{"formula": "ordered Ba0.5Ca0.5SnO3", "sg": "Fm-3m", "xc": "PBE", "a-axis length [Å]": 8.260, "density [g/cm³]": 6.021, "average nearest-neighbor distance ⟨dNN⟩ [Å]": 2.236}
{"formula": "CsCl-type CsAu", "sg": "Pm-3m", "case": "at 1 GPa", "xc": "r²SCAN", "a-axis length [Å]": 4.195, "density [g/cm³]": 7.422, "average nearest-neighbor distance ⟨dNN⟩ [Å]": 3.633, "shortest Au nearest-neighbour distance [Å]": 3.633, "longest Au bond length in the first coordination shell [Å]": 3.633, "relative change in volume ΔV/V0 [%]": -5.928, "experiment": "CsAu (CsCl type, Pm-3m) at ambient pressure: density 7.065 g/cm³; CsAu (Pm-3m) at ambient pressure: a = 4.263 Å (X-ray diffraction)"}
{"formula": "ordered W0.5Mo0.5O3", "sg": "P4/nmm", "case": "P = 10 GPa", "xc": "r²SCAN", "a-axis length [Å]": 5.230, "c-axis length [Å]": 7.767, "density [g/cm³]": 5.875, "average nearest-neighbor distance ⟨dNN⟩ [Å]": 1.798, "shortest Mo nearest-neighbour distance [Å]": 1.721, "longest Mo bond length in the first coordination shell [Å]": 1.866}
{"formula": "ordered LiTa0.5Nb0.5O3", "sg": "P4/m", "xc": "PBEsol", "a-axis length [Å]": 5.365, "c-axis length [Å]": 3.914, "density [g/cm³]": 5.656, "average nearest-neighbor distance ⟨dNN⟩ [Å]": 2.047, "shortest Nb nearest-neighbour distance [Å]": 1.957, "longest Nb bond length in the first coordination shell [Å]": 1.975}
{"formula": "Sc2InAl2N5", "sg": "Immm", "xc": "PBEsol", "a-axis length [Å]": 3.089, "b-axis lattice constant [Å]": 4.421, "c-axis length [Å]": 15.34, "density [g/cm³]": 5.211, "average nearest-neighbor distance ⟨dNN⟩ [Å]": 2.119, "shortest N nearest-neighbour distance [Å]": 2.074}
{"formula": "PdTe2", "sg": "P-3m1", "case": "-2% axial strain in the [1-100] direction", "xc": "PBEsol", "a-axis length [Å]": 3.983, "c-axis length [Å]": 5.126, "density [g/cm³]": 8.414, "average nearest-neighbor distance ⟨dNN⟩ [Å]": 2.692, "shortest Pd nearest-neighbour distance [Å]": 2.692, "longest Pd bond length in the first coordination shell [Å]": 2.693, "experiment": "unstrained PdTe2 (Cd(OH)2 (C6) type, P-3m1): density 8.3 g/cm³ (single crystal, X-ray density); unstrained PdTe2 (merenskyite, P-3m1): a = 4.037, c = 5.132 Å"}
{"formula": "NiFe", "sg": "Pmm2", "xc": "PBEsol", "a-axis length [Å]": 2.490, "b-axis lattice constant [Å]": 3.457, "c-axis length [Å]": 7.608, "density [g/cm³]": 8.713, "average nearest-neighbor distance ⟨dNN⟩ [Å]": 2.460, "experiment": "NiFe (tetrataenite, P4/mmm): density 8.275 g/cm³ (calculated from cell)"}
{"formula": "Fe3Co8Pd", "sg": "P2/m", "case": "+1% isotropic strain within the (010) plane", "xc": "PBEsol", "a-axis length [Å]": 5.052, "b-axis lattice constant [Å]": 3.469, "c-axis length [Å]": 7.982, "density [g/cm³]": 9.327, "average nearest-neighbor distance ⟨dNN⟩ [Å]": 2.456, "shortest Pd nearest-neighbour distance [Å]": 2.526}
{"formula": "RuPt2NiGe4", "sg": "Pm", "case": "-3% uniaxial strain along [010]", "xc": "PBEsol", "a-axis length [Å]": 5.584, "b-axis lattice constant [Å]": 3.469, "c-axis length [Å]": 6.222, "density [g/cm³]": 11.58, "average nearest-neighbor distance ⟨dNN⟩ [Å]": 2.441, "shortest Ru nearest-neighbour distance [Å]": 2.476}
{"formula": "YLuAsBi", "sg": "R3m", "xc": "PBE", "a-axis length [Å]": 4.221, "c-axis length [Å]": 21.14, "density [g/cm³]": 8.364, "average nearest-neighbor distance ⟨dNN⟩ [Å]": 2.950}
{"formula": "post-perovskite CaIrO3", "case": "+0.8% isotropic strain within the (001) plane", "xc": "PBEsol", "a-axis length [Å]": 3.202, "b-axis lattice constant [Å]": 9.757, "c-axis length [Å]": 7.223, "density [g/cm³]": 8.251, "average nearest-neighbor distance ⟨dNN⟩ [Å]": 2.067, "shortest O nearest-neighbour distance [Å]": 1.965, "experiment": "CaIrO3 (Cmcm): a = 3.145, b = 9.864, c = 7.298 Å (295 K, synchrotron powder X-ray diffraction, on the paper's own axes)"}
{"formula": "In2AlAs3", "sg": "P3m1", "case": "-3% axial strain in the [1-100] direction", "xc": "PBEsol", "a-axis length [Å]": 4.123, "c-axis length [Å]": 10.35, "density [g/cm³]": 5.140, "average nearest-neighbor distance ⟨dNN⟩ [Å]": 2.524, "shortest In nearest-neighbour distance [Å]": 2.583, "longest In bond length in the first coordination shell [Å]": 2.635}
{"formula": "ScIn2Mn3O9", "sg": "P-3c1", "xc": "PBE+U", "a-axis length [Å]": 5.988, "c-axis length [Å]": 11.51}
{"formula": "IrCo", "sg": "R-3m", "case": "-1.6% isotropic strain within the (11-20) plane", "xc": "PBEsol", "a-axis length [Å]": 2.610, "c-axis length [Å]": 12.22, "density [g/cm³]": 17.14, "average nearest-neighbor distance ⟨dNN⟩ [Å]": 2.527, "shortest Co nearest-neighbour distance [Å]": 2.527, "longest Co bond length in the first coordination shell [Å]": 2.660}
{"formula": "TaTi4C5", "sg": "R-3m", "case": "-1.5% isotropic strain within the (0001) plane", "xc": "PBEsol", "a-axis length [Å]": 3.020, "c-axis length [Å]": 37.70, "density [g/cm³]": 7.235, "average nearest-neighbor distance ⟨dNN⟩ [Å]": 2.142, "shortest C nearest-neighbour distance [Å]": 2.129, "longest C bond length in the first coordination shell [Å]": 2.177}
{"formula": "SrFe2ZrO6", "sg": "P4/mmm", "xc": "PBEsol", "a-axis length [Å]": 3.703, "c-axis length [Å]": 7.471, "density [g/cm³]": 6.266, "average nearest-neighbor distance ⟨dNN⟩ [Å]": 2.002, "shortest Zr nearest-neighbour distance [Å]": 2.427, "longest Zr bond length in the first coordination shell [Å]": 2.618}
{"formula": "CuInF4", "sg": "C2/m", "case": "-1.6% isotropic strain within the (001) plane", "xc": "PBEsol", "a-axis length [Å]": 6.797, "c-axis length [Å]": 3.377, "density [g/cm³]": 5.118, "average nearest-neighbor distance ⟨dNN⟩ [Å]": 2.056, "shortest In nearest-neighbour distance [Å]": 2.073, "longest In bond length in the first coordination shell [Å]": 2.156}
{"formula": "ordered CoGe0.25Si0.75", "sg": "R3", "xc": "LDA", "a-axis length [Å]": 6.216, "c-axis length [Å]": 7.659, "density [g/cm³]": 7.631, "average nearest-neighbor distance ⟨dNN⟩ [Å]": 2.298, "shortest Co nearest-neighbour distance [Å]": 2.288, "longest Co bond length in the first coordination shell [Å]": 2.740}
{"formula": "TaHfW2N4", "sg": "Pmm2", "case": "Pmm2 ordering, 22% unlike pairs", "xc": "r²SCAN", "a-axis length [Å]": 2.925, "b-axis lattice constant [Å]": 5.779, "c-axis length [Å]": 5.068, "density [g/cm³]": 15.18, "average nearest-neighbor distance ⟨dNN⟩ [Å]": 2.197}
{"formula": "Sc2GaN3", "sg": "P-3m1", "case": "-1.5% isotropic strain within the (0001) plane", "xc": "PBE", "a-axis length [Å]": 3.113, "c-axis length [Å]": 7.638, "density [g/cm³]": 5.222, "average nearest-neighbor distance ⟨dNN⟩ [Å]": 2.192, "shortest Sc nearest-neighbour distance [Å]": 2.214, "longest Sc bond length in the first coordination shell [Å]": 2.232}
{"formula": "Li2PdAl", "sg": "F-43m", "xc": "PBEsol", "a-axis length [Å]": 6.037, "density [g/cm³]": 4.447, "average nearest-neighbor distance ⟨dNN⟩ [Å]": 2.614, "experiment": "a = 6.033 Å (diffraction)"}
{"formula": "NbSi7C8", "sg": "P3m1", "case": "+1.5% isotropic strain within the (0001) plane", "xc": "PBEsol", "a-axis length [Å]": 3.150, "c-axis length [Å]": 20.61, "density [g/cm³]": 3.616, "average nearest-neighbor distance ⟨dNN⟩ [Å]": 1.911, "shortest Si nearest-neighbour distance [Å]": 1.885, "longest Si bond length in the first coordination shell [Å]": 1.919}
{"formula": "CaAl2HfO6", "sg": "R32", "case": "P = 12 GPa", "xc": "PBEsol", "a-axis length [Å]": 5.140, "c-axis length [Å]": 12.21, "density [g/cm³]": 6.572, "average nearest-neighbor distance ⟨dNN⟩ [Å]": 1.904, "shortest O nearest-neighbour distance [Å]": 1.830, "longest O bond length in the first coordination shell [Å]": 2.032}
{"formula": "Na2PdCrF7", "sg": "Imma", "xc": "PBE+U", "a-axis length [Å]": 7.447, "b-axis lattice constant [Å]": 10.68, "c-axis length [Å]": 7.737}